DFT results

We ran hybrid DFT (HSE06) on Ca₂H₃Br [P3̄m1] and found that its calculated widest DOS gap near the Fermi level E_F is 2.555 eV and its calculated HOMO-LUMO gap is 2.555 eV. When Y substituting for Ca in CaTiF6 [C2/m] (1 in 4) is calculated with DD-r2SCANH (remark: doubtful: the k-mesh, or the interpolation on it, may be too coarse), the calculated widest DOS gap near the Fermi level E_F is 6.950 eV and the calculated HOMO-LUMO gap is 0.000 eV. We ran DFT (PBEsol) on a neutral S vacancy (VS) (site 7 of 7) in Mg₃Zn₄S₇ [Cm] (42-atom simulation cell) and found that its calculated widest DOS gap near the Fermi level E_F is 2.056 eV and its calculated HOMO-LUMO gap is 2.056 eV. We ran HSE06+D3(BJ) on a Zn dopant on an Al site (ZnAl) (next to 1 In and 3 Se) in ordered In₀.₂₅Ga₀.₅Al₀.₂₅Se [P3m1] (1/6 substitution) and found that its calculated widest DOS gap near the Fermi level E_F is 1.238 eV and its calculated HOMO-LUMO gap is 0.000 eV. We ran hybrid DFT (HSE06) on a neutral Na-on-Sn antisite defect (NaSn) (6-fold site) in ordered K₀.₅Na₀.₅SnCl₃ [R3] (30-atom simulation cell) and found that its calculated widest DOS gap near the Fermi level E_F is 2.402 eV, its calculated HOMO-LUMO gap is 0.984 eV, its total spin magnetic moment of the cell is 1 μB and its maximum local spin moment is 0.294 μB. When a neutral In vacancy (VIn) (site 1 of 6) in In₃Se₂S [P3m1] (36-atom simulation cell) is calculated with SCAN+rVV10 (remark: doubtful: the moment doesn't fit the electron count, so bands are partly filled on this k-mesh), the calculated widest DOS gap near the Fermi level E_F is 0.246 eV and the calculated HOMO-LUMO gap is 0.000 eV. When a Ga dopant on an In site (GaIn) (site 3 of 4) in In₄Sn₃O₁₂ [P1] (1/8 substitution) is calculated with HISS (remark: doubtful: the cell isn't fully relaxed), the calculated widest DOS gap near the Fermi level E_F is 4.169 eV and the calculated HOMO-LUMO gap is 4.169 eV. Experimentally, In4Sn3O12 (phase not stated) has an optical gap of 3.5 eV (film, 1e+21 carriers per cm³, 298 K, rough value, sputtered at room temperature, degenerate n-type, optical transmission). When a Sb dopant on a Se site (SbSe) (site 2 of 2) in ordered ZnS₀.₃₇₅Se₀.₂₅Te₀.₃₇₅ [Pm] (1/4 substitution) is calculated with hybrid DFT (HSE06) (remark: doubtful), the calculated widest DOS gap near the Fermi level E_F is 0.872 eV, the total spin magnetic moment of the cell is 0.000 μB and the maximum local spin moment is 0.000 μB. We ran DFT (r2SCAN) on a neutral Ga-on-In antisite defect (GaIn) in ordered In₀.₂₅Ga₀.₇₅N [I4̄2m] (32-atom simulation cell) and found that its calculated widest DOS gap near the Fermi level E_F is 1.429 eV and its calculated HOMO-LUMO gap is 1.429 eV. Experimentally, In0.25Ga0.75N (alloy, P63mc) has a band gap of 2.55 eV (film, 105 nm, 295 K, optical transmission). We ran hybrid DFT (HSE06) on As substituting for Se (3-fold site) in GaSeS [P1] (25% As) and found that its calculated widest DOS gap near the Fermi level E_F is 0.979 eV and its calculated HOMO-LUMO gap is 0.000 eV. When a neutral La-on-Tl antisite defect (LaTl) (site 1 of 2) in RbLaTl₂I₆ [R3] (30-atom simulation cell) is calculated with r2SCAN+D3(BJ)-ATM, the calculated widest DOS gap near the Fermi level E_F is 2.559 eV and the calculated HOMO-LUMO gap is 0.141 eV. When wurtzite-derived Zn₃MoN₄ is calculated with hybrid DFT (HSE06), the calculated widest DOS gap near the Fermi level E_F is 3.280 eV and the calculated HOMO-LUMO gap is 3.280 eV. We ran DFT (PBEsol) on a Br dopant on a Se site (BrSe) in a sheet of CdPSe₂S (1/12 substitution) and found that its calculated widest DOS gap near the Fermi level E_F is 0.938 eV and its calculated HOMO-LUMO gap is 0.000 eV. When a Cd dopant on a Hg site (CdHg) in HgCN₂ [P2₁/c] (1/8 substitution) is calculated with hybrid DFT (HSE06), the calculated widest DOS gap near the Fermi level E_F is 3.110 eV and the calculated HOMO-LUMO gap is 3.110 eV. When Zn₇SSe₆ [Imm2] is calculated with DD-r2SCANH, the calculated widest DOS gap near the Fermi level E_F is 2.770 eV and the calculated HOMO-LUMO gap is 2.770 eV. When a Hg dopant on a Cd site (HgCd) in stannite Cu₂CdSiTe₄ (1/4 substitution) is calculated with RS-DDH, the calculated widest DOS gap near the Fermi level E_F is 0.833 eV and the calculated HOMO-LUMO gap is 0.833 eV.